First-principles data

Formula	Space group	Theory	Calculated band gap [eV]	measured
rhombohedral Rb2Ba3Sr8Te12	#166	G0W0 with spin-orbit coupling	2.8	-
orthorhombic Ca12Cr11TaO48	#21	r2SCANh	0.6	-
Bi4AuMo2ReO16	P1	DFT-r2SCAN	1.1	-
CuAu-I ordered InGaAs2	-	r2SCAN+rVV10	0.3	Ga0.5In0.5As (alloy, F-43m): band gap 0.81 eV
orthorhombic Li2CaO2	#62	DD-r2SCANH	7.6	-
rhombohedral tellurium trioxide	#167	DD-r2SCANH with spin-orbit coupling	4.0	band gap 3.1 eV (reanalysis of a published diffuse reflectance spectrum)
monoclinic TlCa4Ti2Ta3O16	#14	DFT-HSE06	3.1	-
tetragonal SrFe2O4	#97	r2SCAN+U	2.7	-
Sr3In2O6	R-3c	DFT-HSE06	3.9	-
KBaMg2AgAs3	P63mc	DFT-PBEsol	0.0	-
NaH	Pm-3m	DFT-HSE06	1.9	-
orthorhombic Cu3O4	#65	r2SCAN+U+rVV10	0.0	-
WC-type vanadium nitride	-	DFT (LDA)	0.0	VN (NaCl type, Fm-3m): band gap 0 eV (a metal, no gap)
cubic Cs2InAlF6	#225	DFT-HSE06	5.5	-
Rb4Mg2S5	P1	DFT-HSE06	3.6	-
tetragonal KBiWMoO8	#82	G0W0 with spin-orbit coupling	4.1	-